Computed values

Compound  Symmetry  Case  Method  Remark  V/N [Å3/atom]  experiment
monoclinic RuPtNi2Ge4  Pm, no. 6  (001) biaxial strain, ε = +2.4%  DFT-PBEsol  -  15  -
In3AlP2Sb2  R3m  -  DFT-r2SCAN  -  29  -
trigonal ordered In0.25Ga0.125Al0.625N  P3m1, no. 156  (0001) biaxial strain, ε = -1.6%  DFT-PBE  -  12  -
hexagonal ScNbSe2Te2  P-6m2, no. 187  -  r2SCAN+D3(BJ)  -  26  -
BaCuRuAs2  I-4m2  -  SevenNet-l3i5 (machine-learned potential)  -  21  -
HfTiO4  P-4m2  at 12 GPa  DFT-PBEsol  -  10  -
orthorhombic ordered Sb2Se1.5Te1.5  Pmn21, no. 31  -  PBE+D3(BJ)  -  29  -
trigonal ordered AlTe0.25Se0.25S0.5  P3m1, no. 156  -  PBE+D3  -  25  -
MnSe  R-3m  -  DFT-r2SCAN  -  20  MnSe (P63mc): volume 24.70 Å³/atom (diffraction)
Hg2F  P-3m1  -  DFT-PBE  -  20  -
monoclinic IrCoSi2  P21, no. 4  -  DFT-r2SCAN  -  12  -
trigonal Pt3SSe5  P3m1, no. 156  -  rev-vdW-DF2  -  21  -
CuAu-ordered Ga0.5Al0.5N  -  -  SevenNet-l3i5+D3(BJ) (machine-learned potential)  -  11  -
α-silicon nitride  -  (0001) biaxial strain, ε = +1.5%  DFT-PBEsol  -  11  unstrained Si3N4 (P31c): volume 10.49 Å³/atom (diffraction)
AuCu I  -  (001) biaxial strain, ε = -2%  EAM (force field)  doubtful: it relaxed to a cell whose proportions differ from the given one's by over 8%  14  unstrained AuCu (P4/mmm): volume 14.39 Å³/atom (diffraction)
rhombohedral BiSbTe3  R3m, no. 160  at a pressure of 4 GPa  rev-vdW-DF2  -  31  -
alpha-PbO2-type titanium dioxide  -  +0.8% [001] uniaxial strain  Buckingham (force field)  -  10  unstrained TiO2 (P42/mnm): volume 10.39 Å³/atom (diffraction)
monoclinic GeSi2N4  Pm, no. 6  (001) biaxial strain, ε = +2%  DFT-PBE  -  12  -
trigonal ordered In0.5Ga0.5N  P3m1, no. 156  (0001) biaxial strain, ε = +1%  GFN1-xTB (tight binding)  -  15  -
Ti2NBr  Pmm2  -  MACE-MPA-0 (machine-learned potential)  -  14  -
L11 PtPd  R-3m, no. 166  (0001) biaxial strain, ε = -1%  DFT-PBE  -  15  -
β-yttrium disilicate  C2/m, no. 12  -  PET-MAD-S 1.6 (machine-learned potential)  -  13  volume 12.92 Å³/atom (280 K, diffraction)
rock-salt cesium fluoride  Fm-3m, no. 225  -  DFT-r2SCAN  -  27  volume 27.11 Å³/atom (diffraction)
trigonal Cu2ZrP2  P-3m1, no. 164  (0001) biaxial strain, ε = +1.6%  MACE-MPA-0 (machine-learned potential)  -  16  -
hexagonal CoPtCu6  P-6m2, no. 187  -  DFT-PBEsol  -  12  -
zinc-blende niobium nitride  F-43m, no. 216  -  DFT (LDA)  -  13  NbN (Fm-3m): volume 10.57 Å³/atom (diffraction)
trigonal ZrTi2N3  P-3m1, no. 164  at a pressure of 2.5 GPa  DFT-PBEsol  -  10  -
monoclinic TiSnS4  C2/m, no. 12  -  DFT (LDA)  -  20  -
monoclinic ordered Al0.5Sc0.25In0.25N  P2/m, no. 10  -  AM05  -  10  -
hexagonal titanium orthosilicate  P63, no. 173  -  SevenNet-0 (machine-learned potential)  -  21  -
orthorhombic zirconium silicate  Ima2, no. 46  -  DFT-PBEsol  -  25  ZrSiO4 (I41/amd): volume 10.97 Å³/atom (diffraction)
CrTi3ZrN5  I4mm  -1.6% biaxial strain in the (001) plane  PET-OMat-S (machine-learned potential)  -  10  -